DFT results

cubic Ac1 B3 C3 (Pm-3n, No. 223) was studied in HSEsol, where its volume equals 9 Å³/atom.
cubic As1 S3 Y3 (Pm-3m, No. 221) was studied in r2SCAN+rVV10, where its volume equals 25 Å³/atom.
rhombohedral Al3 Co1 O6 (R3, No. 146) (non-spin-polarized) was studied in r2SCAN, where its volume equals 8 Å³/atom.
Within r2SCAN, trigonal Co3 Ga1 Mn2 (P-3m1, No. 164) is found to have a volume of 12 Å³/atom.
orthorhombic Ge2 Sn1 (Imma, No. 74) was studied in r2SCAN, where its volume equals 27 Å³/atom.
aktashite (Cu6Hg3As4S12) was studied in HSE06, where its volume equals 21 Å³/atom. Experimentally, it has a volume of 20.31 Å³/atom (diffraction).
KIr2O4 (Pmmn) was studied in r2SCAN, where its volume equals 15 Å³/atom.
orthorhombic Ba2 Pd1 Rh1 (Pmma, No. 51) was studied in r2SCAN, where its volume equals 31 Å³/atom.
Within r2SCAN, monoclinic Nb2 O12 Y5 (C2/m, No. 12) is found to have a volume of 13 Å³/atom.
rhombohedral Mg2 Sn5 Te8 (R-3m, No. 166) was studied in r2SCAN, where its volume equals 33 Å³/atom.
Mg4SnGe11Se24 (R3) was studied in r2SCAN+rVV10, where its volume equals 24 Å³/atom.
NaPb14GdS16 (Fmm2) was studied in r2SCAN+rVV10, where its volume equals 26 Å³/atom.